Computed values

- VO2 (vanadium(IV) oxide), thin (100)-oriented layer, roughly 9 Å in thickness, outermost O sites occupied by S: DFT-PBE electron work function 5.9 eV
- InAlN2 (#26): DFT-PBEsol theoretical bandgap energy 1.4 eV [observed: Al0.5In0.5N (alloy, wurtzite, P63mc): optical gap 2.56 eV (film, sputtered on sapphire, degenerate n-type 10^20-10^21 cm-3, Burstein-Moss shifted)]
- (001) γ-lithium metaaluminate surface, 9.4 Å slab: DFT-HSE06 ionization potential 7.5 eV
- In6Au4Rb (#187), neutral Au-on-In antisite defect (Au_In) (4-fold site), 33 atoms per supercell: DFT-r2SCAN (remark: doubtful) electronic density of states near the Fermi level (within about 0.4 eV) 0.308 states/eV per atom
- Nb5TaAsP5 (#8), neutral P interstitial (P_i), 36 atoms per supercell: DFT-PBEsol displacement d_max of the most displaced host atom 1.857 Å
- Ba2BiSbO6 (P4/mmm): DFT-PBEsol volume per atom 16 Å^3/atom [observed: Ba2BiSbO6 (R-3): volume 15.66 Å³/atom (diffraction)]
- TaNbC2 (P4/mmm), (110) surface, 8.9 Å film: DFT (LDA) surface formation energy 1.9 J/m^2
- TaNb5N6 (Pmm2): DFT-PBE E_f -1.2 eV atom⁻¹